{"formula": "Sn2Sb2Se5", "sg": "Cm", "case": "-3% uniaxial strain along [100]", "xc": "DFT-PBE", "atomic volume [A^3/atom]": 29}
{"formula": "NaLiMn3O6", "sg": "C2", "case": "+1% uniaxial strain along [100]", "xc": "DFT-PBEsol", "atomic volume [A^3/atom]": 11}
{"formula": "zinc blende indium(III) nitride", "measured": "InN (P63mc): volume = 15.39 Å³/atom (diffraction)", "xc": "GFN1-xTB (tight binding)", "atomic volume [A^3/atom]": 17}
{"formula": "GeSi7", "sg": "R3m", "xc": "DFT-PBEsol", "atomic volume [A^3/atom]": 20}
{"formula": "AuCuSn2", "sg": "P-6m2", "case": "-3% uniaxial strain along [1-100]", "xc": "PET-OMat-S (machine-learned potential)", "atomic volume [A^3/atom]": 21}
{"formula": "MoWGeSi3", "sg": "Amm2", "case": "under biaxial strain of -0.5% in the (100) plane", "xc": "DFT-PBEsol", "atomic volume [A^3/atom]": 14}
{"formula": "KNaNiF4", "sg": "I4mm", "case": "-1% uniaxial strain along [110]", "xc": "DFT-PBEsol", "atomic volume [A^3/atom]": 14}
{"formula": "InAlN2", "sg": "P3m1", "xc": "DFT (LDA)", "atomic volume [A^3/atom]": 13}
{"formula": "SnSi3C2Ge2", "sg": "Pmm2", "case": "+0.8% biaxial strain in the (001) plane", "xc": "DFT-PBEsol", "atomic volume [A^3/atom]": 17}
{"formula": "ScBN2", "sg": "R3m", "xc": "PET-MAD-S 1.6 (machine-learned potential)", "atomic volume [A^3/atom]": 10}
{"formula": "Ti3NbO8", "sg": "C222", "case": "under biaxial strain of -0.5% in the (001) plane", "xc": "MACE-MPA-0 (machine-learned potential)", "atomic volume [A^3/atom]": 12}
{"formula": "Ni3Ga", "sg": "Pm-3m", "xc": "DFT (LDA)", "atomic volume [A^3/atom]": 11}
{"formula": "NiFe", "sg": "P4/nmm", "case": "started as Cmme", "measured": "NiFe (P4/mmm): volume = 11.49 Å³/atom (diffraction)", "xc": "EAM (force field)", "remark": "doubtful: it relaxed to a cell whose proportions differ from the given one's by over 8%", "atomic volume [A^3/atom]": 11}
{"formula": "Al2RuCo", "sg": "P4/mmm", "case": "ε_[001] = -1.5%, uniaxial", "xc": "DFT-PBE", "atomic volume [A^3/atom]": 13}
{"formula": "TiTaAl4", "sg": "Imma", "case": "+2.4% biaxial strain in the (100) plane", "xc": "SevenNet-0 (machine-learned potential)", "atomic volume [A^3/atom]": 16}
{"formula": "Ti2PbBaO6", "sg": "P4mm", "xc": "MACE-MPA-0 (machine-learned potential)", "atomic volume [A^3/atom]": 13}
{"formula": "MoWO6", "sg": "Pm", "xc": "rev-vdW-DF2", "atomic volume [A^3/atom]": 13}
{"formula": "Zr2PtNiSi4", "sg": "Pm", "case": "+2% biaxial strain in the (001) plane", "xc": "PET-OMat-S (machine-learned potential)", "atomic volume [A^3/atom]": 16}
{"formula": "magnesium sulphide", "sg": "F-43m", "measured": "MgS (Fm-3m): volume = 17.61 Å³/atom (diffraction)", "xc": "SCAN", "atomic volume [A^3/atom]": 22}
{"formula": "Zr3Mo3GaSn", "sg": "R3", "xc": "MACE-MPA-0 (machine-learned potential)", "atomic volume [A^3/atom]": 18}
{"formula": "MoTi2HfSi4", "sg": "Pmmm", "xc": "DFT (r2SCAN)", "atomic volume [A^3/atom]": 15}
{"formula": "stannic oxide", "sg": "P6222", "measured": "SnO2 (P42/mnm): volume = 11.91 Å³/atom (diffraction)", "xc": "PBE+U", "atomic volume [A^3/atom]": 23}
{"formula": "Ag2Mn2Na3O6", "sg": "P-31m", "xc": "PBE+U", "atomic volume [A^3/atom]": 13}
{"formula": "Al2B4N3As3", "sg": "Amm2", "xc": "rev-vdW-DF2", "atomic volume [A^3/atom]": 15}